formula  space group  observed  theory  remark  result
cubic HgBa  Pm-3m  -  DFT-r2SCAN  -  volume-specific absorption cross-section σ_abs/V of a small sphere in H₂O (400–700 nm) 46 μm²/μm³; volume-specific absorption cross-section σ_abs/V of a small sphere in H₂O (700–1350 nm) 6.8 μm²/μm³
monoclinic Pb₂As₃O₆Br  P2₁/m  -  DFT-HSE06  -  calculated energy gap 4.37 eV
hexagonal Nb₃SrS₆  P6₃/mcm  -  DFT-r2SCAN  -  unscreened Drude ħω_p 2.00 eV; smallest principal value of unscreened ħω_p 0.64 eV; position of the lowest plasmon resonance 0.76 eV; energy width of the transparent range above the plasmon 1.13 eV; total solar absorptance of an opaque surface 71 %; luminous transmittance of a 10 nm thick film 46 %
triclinic Cr₂Sr₃O₈  P-1  Cr2Sr3O8 (R-3m): volume = 13.89 Å³/atom (diffraction)  r2SCAN+U  -  volume 13.9 Å^3/atom
orthorhombic Ga₃CuBa₂  Pmm2  -  DFT-r2SCAN  -  mean Ba Bader volume 29.6 Å3; mean Cu Bader volume 24.2 Å3; mean Ga Bader volume 27.8 Å3
monoclinic Zn₃AsAt₃  Pm  -  r2SCAN+rVV10  -  E_f -0.38 eV/atom
Mo2Ga2Al7  C2/m  -  DFT-r2SCAN  -  Vzz at the Mo nucleus 4.33 ×10²¹ V/m²; EFG asymmetry (Mo) 0.60; Mo quadrupolar coupling constant CQ (absolute value) 2.30 MHz; highest Mo NQR frequency 0.651 MHz; Vzz at the Ga nucleus 9.15 ×10²¹ V/m²; EFG asymmetry (Ga) 0.12
Pt6Bi2P  C2/m  -  DFT-r2SCAN  -  mean Pt Bader volume 18.5 Å3; mean Bi Bader volume 19.6 Å3; mean P Bader volume 11.5 Å3
monoclinic Ga₄Au₂Y₃  C2/m  -  DFT-r2SCAN  -  calculated band gap in the presence of spin-orbit coupling 0.00 eV
YSc2Ir9  R-3m  -  DFT-r2SCAN  -  intraband plasma frequency 3.11 eV; Fermi velocity vF (rms) 2.35 ×10⁵ m/s; ρλ 13.2 ×10⁻¹⁶ Ω m²; lowest Drude plasma frequency 3.00 eV; largest principal plasma frequency 3.32 eV; resistivity–mean free path product along the best axis 12.4 ×10⁻¹⁶ Ω m²
orthorhombic RuCrO₄  Cmmm  -  r2SCAN+U  -  net magnetization 0.03 μB/atom
FrOCN  Ima2  -  DFT-r2SCAN  -  E(VB) − E(VB−1) 0.00 eV
triclinic TaP₄S₄Cl₅  P-1  -  r2SCAN+rVV10  -  calculated minimum direct energy gap 1.88 eV; calculated band gap in the presence of spin-orbit coupling 1.80 eV
cubic RhRuMgGe  F-43m  -  DFT-r2SCAN  metallic, and in good metals electrons carry most of the heat  K/μ 1.94; longitudinal sound velocity 5.97 km s⁻¹; transverse sound velocity 3.30 km s⁻¹; average acoustic velocity 3.67 km s⁻¹; Debye temp. 457 K; minimal lattice thermal conductivity (k_min) 1.2 W/(m K)
monoclinic PaLi₂Rb₂Te₄  C2/m  -  r2SCAN+rVV10  -  mean Bader charge on rubidium atoms 0.79 e; mean Bader charge on lithium atoms 0.87 e; mean Bader charge on protactinium atoms 1.93 e; mean Bader charge on tellurium atoms -1.31 e
tetragonal RuNi₂ScB  P4/mmm  -  DFT-r2SCAN  -  mean Bader charge on scandium atoms 1.62 e; mean Bader charge on nickel atoms -0.29 e; mean Bader charge on ruthenium atoms -0.66 e; mean Bader charge on boron atoms -0.37 e